Simulation summary

[MS2] SrZn2Sb2 in P-3m1: theoretical band gap = 0.0 eV; vs experiment: band gap 0.27 eV (polycrystal, thermal gap from the Seebeck maximum)
[DFT (PBEsol)] MoP in P-6m2, at 8 GPa: theoretical band gap = 0.0 eV; vs experiment: MoP (P-6m2) at ambient pressure: band gap 0 eV (a metal, no gap)
[DFT (r2SCAN)] TiWN2 in P-6m2: theoretical band gap = 0.0 eV
[PBE0@PBE] NaTlO2 in R-3m, at 4.5 GPa: theoretical band gap = 2.6 eV